{"formula": "rhombohedral VZrRuN2", "sg": "R3m", "xc": "DFT (r2SCAN)", "energy of formation [eV per atom]": -0.9}
{"formula": "triclinic C4H4TlI3N2", "sg": "P-1", "case": "P = 2 GPa", "xc": "N12", "calculated smallest direct gap [eV]": 1.550}
{"formula": "rhombohedral Ag5Co2Ru3", "sg": "R-3m", "xc": "MACE-MPA-0 (machine-learned potential)", "volume [Å³ per atom]": 16}
{"formula": "rhombohedral SnCr2C", "sg": "R3m", "xc": "rMS-RPBEl", "energy of formation [eV per atom]": 0.1}
{"formula": "monoclinic Hg2Cd4SeTe5", "sg": "Cm", "case": "P = 3 GPa", "xc": "hybrid DFT (HSE06)", "volume [Å³ per atom]": 32}
{"formula": "orthorhombic GeS", "sg": "Pnma", "case": "+3.6% shear strain between [100] and [010]", "lab value": "unstrained GeS (Pnma): band gap 1.8 eV (300 K)", "xc": "hybrid DFT (HSE06)", "calculated band gap [eV]": 1.7}
{"formula": "cubic Li3AsO4", "sg": "P-43n", "case": "under biaxial strain of -3% in the (001) plane", "xc": "LAK", "onset of strong absorption (10 per μm) [eV]": 6.137, "reflectance at 589 nm [%]": 6.814, "refractive index at 589 nm": 1.706, "extinction coefficient at 589 nm": 0.000, "refractive index at 193 nm": 2.097, "extinction coefficient at 193 nm": 0.238}
{"formula": "orthorhombic C2P2Te3", "sg": "Pnma", "xc": "hybrid DFT (HSE06)", "mean electron mass [electron masses]": 0.33}
{"formula": "monoclinic CrPbF4", "sg": "C2/m", "xc": "DFT (r2SCAN)", "energy of formation [eV per atom]": -2.6}
{"formula": "tetragonal SnCs2Cl4I2", "sg": "I4/mmm", "xc": "PET-MAD-S 1.6+D3(BJ) (machine-learned potential)", "energy of formation [eV per atom]": -1.7}
{"formula": "trigonal SnFr2H6", "sg": "P-3m1", "xc": "DFT (PBEsol)", "hole mass (harmonic mean over directions) [m_e]": 0.766, "shear modulus (Hill average) [GPa]": 10.86, "Young's modulus (Hill average) [GPa]": 26.97, "elastic constant C11 [GPa]": 39.28, "elastic constant C12 [GPa]": 13.45}
{"formula": "CaIr2In2", "sg": "P21/m", "xc": "MACE-MPA-0 (machine-learned potential)", "volume [Å³ per atom]": 23}
{"formula": "tetragonal PtBa2O2F2", "sg": "I4/mmm", "xc": "DFT (r2SCAN)", "lattice constant a [Å]": 4.147, "lattice constant c [Å]": 14.15, "density [g/cm³]": 7.365, "mean distance to the nearest neighbour [Å]": 2.390}
{"formula": "tetragonal SnPbSTe", "sg": "I-4m2", "xc": "PET-OMat-S (machine-learned potential)", "volume [Å³ per atom]": 30}
{"formula": "trigonal S", "sg": "P3221", "case": "P = 1.5 GPa", "xc": "r²SCAN0", "calculated smallest direct gap [eV]": 4.098}
{"formula": "C2H6O6", "sg": "P21/c", "case": "at 1.5 GPa", "xc": "HSE06+D3", "lowest optical phonon at the zone centre (negative if imaginary) [cm⁻¹]": 69.29}
{"formula": "orthorhombic NiPt3Fe4", "sg": "Pmmm", "xc": "hybrid DFT (HSE06)", "calculated band gap [eV]": 0.0}
{"formula": "LuAlTa2O8", "sg": "P2", "xc": "PBE0", "calculated smallest direct gap [eV]": 6.288, "median energy of the optical transitions [eV]": 11.11}
{"formula": "orthorhombic Au4Ti", "sg": "Pnma", "case": "under biaxial strain of +1.5% in the (001) plane", "xc": "DFT (r2SCAN)", "calculated band gap [eV]": 0.0}
{"formula": "trigonal MoNb5C3N3", "sg": "P3m1", "xc": "DFT (PBEsol)", "density of states within about 0.4 eV of the Fermi level [states/eV per atom]": 0.400}
{"formula": "orthorhombic InCu3O6", "sg": "Cmmm", "xc": "MACE-MPA-0 (machine-learned potential)", "lowest optical phonon at the zone centre (negative if imaginary) [cm⁻¹]": 90.01}
{"formula": "Ba2SrIn3Ge3H3", "sg": "R3", "xc": "DFT (r2SCAN)", "volume [Å³ per atom]": 23}
{"formula": "3R-MoS2", "sg": "R3m", "case": "+4.5% shear strain between [11-20] and [0001]", "xc": "r²SCAN+rVV10", "energy relative to the unstrained cell [meV/atom]": 1.813, "shear stress [GPa]": 0.702}
{"formula": "UBiTe", "sg": "P4/nmm", "case": "+1% biaxial strain in the (001) plane", "xc": "rVV10", "volume [Å³ per atom]": 32}
{"formula": "CoAlGe", "sg": "P4/nmm", "xc": "PBEsol+DMFT", "largest lasting moment of a d shell in the paramagnet [μB]": 0.249, "largest instantaneous moment of a d shell [μB]": 1.351, "mass enhancement of the quasiparticles": 1.426}
{"formula": "tetragonal ordered Hf0.5Zr0.5Si", "sg": "P4/mmm", "case": "+3% [100] uniaxial strain", "xc": "DFT (PBEsol)", "remark": "without LO-TO splitting", "top optical phonon [cm⁻¹]": 371}
{"formula": "orthorhombic MgRb2IBr3", "sg": "Immm", "case": "P = 1.5 GPa", "xc": "GW (G0W0@HSE06)", "calculated band gap [eV]": 6.1}
{"formula": "Mo3Co4Sn2", "sg": "P-3m1", "case": "+3.38% shear strain between [1-100] and [0001]", "xc": "DFT (r2SCAN)", "calculated band gap [eV]": 0.0}
{"formula": "hexagonal MoP", "case": "under biaxial strain of -1% in the (11-20) plane", "lab value": "unstrained MoP (P-6m2): volume 14.35 Å³/atom (diffraction)", "xc": "r²SCAN+D3(BJ)", "volume [Å³ per atom]": 14}
{"formula": "rhombohedral Li4NCl", "sg": "R-3m", "case": "under biaxial strain of -1.5% in the (10-10) plane", "xc": "WC", "calculated smallest direct gap [eV]": 1.802}
{"formula": "Ag2ZnGeS2Se2", "sg": "Fmm2", "xc": "DFT (r2SCAN)", "energy of formation [eV per atom]": -0.4}
{"formula": "NiSe2", "sg": "P-3m1", "lab value": "NiSe2 (Pa-3): density 6.7948 g/cm³ (300 K)", "xc": "r²SCAN+D3(BJ)", "density [g/cm³]": 6.731, "mean distance to the nearest neighbour [Å]": 2.381, "lattice constant a [Å]": 3.544, "lattice constant c [Å]": 4.913, "mean distance from the Se site to its 3 nearest neighbours [Å]": 2.381}